First-principles data

In the lab, LaP (Fm-3m) shows a formation enthalpy of -72.2 kcal/mol (NaCl type). revPBE predicts that rock salt LaP has a formation energy from the elements of -1.59 eV per atom.
r2SCAN, corrected for spin-orbit coupling predicts that Ca2Ta2O7 (space group C2) has a formation energy from the elements of -3.31 eV per atom.
DFT (PBEsol) gives L21 Pd₂HfAl a formation energy from the elements of -0.84 eV per atom.
As measured, MnTe2 (Pa-3) has a formation enthalpy of -124.7 kJ/mol (powder, 298 K, EMF with liquid electrolyte). r2SCAN+rVV10, corrected for spin-orbit coupling gives pyrite-type MnTe₂ (space group Pa3̄) a formation energy from the elements of -0.40 eV per atom.
In experiments on Cr3Si (Pm-3n), the formation enthalpy is -33 kcal/mol (298 K). RPBE gives Cr3Si (space group Pm-3n) a formation energy from the elements of -0.30 eV per atom.
PET-OMat (a learned potential that was trained on PBE), at its own relaxed structure and not DFT's gives L12 TaRh₃ a formation energy from the elements of -0.61 eV per atom.
vdW-DF2 gives Cs3Bi2Br9 (space group P-3m1) a formation energy from the elements of -1.32 eV per atom.
When AlCl3 (C2/m) is measured, the formation enthalpy is -704.2 kJ/mol (298.15 K). RPBE predicts that AlCl₃ (space group C2/m) has a formation energy from the elements of -1.47 eV per atom.